MoFe2O6 (Cc, #9), transition: Néel by HSE06 fit to orders, Monte Carlo → Néel temperature from HSE06 energy mapping 314 K
Mn2CaAs2 (P-3m1, #164) by HSE06 fit to orders, Monte Carlo (remark: classical, and 352 K with the quantum factor) → Néel temperature from HSE06 energy mapping 251 K [experiment: Néel temperature = 62 K (give or take 3, by heat capacity, on a single crystal)]
TcFe2O5 (P-3c1, #165), couplings: orders-hse06, transition: Néel, kelvin: 300 by HSE06 fit to orders, Monte Carlo (remark: classical, and 908 K with the quantum factor) → Néel temperature from HSE06 energy mapping 605 K
TiTcO4 (I41md), transition: Néel by HSE06 fit to orders, Monte Carlo → Néel temperature from HSE06 energy mapping 100 K
Mo4Cr2O9 (P-3c1, #165), transition: Néel by HSE06 fit to orders, Monte Carlo → Néel temperature from HSE06 energy mapping 1065 K
CuSiO3 (Pmma), transition: Néel by HSE06 fit to orders, Monte Carlo (remark: from a model that lacks a coupling along its rows) → Néel temperature from HSE06 energy mapping 12 K [experiment: Néel temperature = 7.9 K (by specific heat and susceptibility, on a powder)]
Os2BaO6 (P-31m, #162) by HSE06 fit to orders, Monte Carlo (remark: classical, and 647 K with the quantum factor) → Néel temperature from HSE06 energy mapping 387 K
CuFeO2 (P41212), transition: Néel by HSE06 fit to orders, Monte Carlo → Néel temperature from HSE06 energy mapping 551 K [experiment: CuFeO2 (delafossite, R-3m): Néel temperature = 14 K (approximate, Mössbauer)]
LiMnSb (P4/nmm) by HSE06 fit to orders, Monte Carlo (remark: classical, and 444 K with the quantum factor) → Néel temperature from HSE06 energy mapping 309 K
RuFeO4 (I4_1md, #109), transition: Néel by HSE06 fit to orders, Monte Carlo → Néel temperature from HSE06 energy mapping 479 K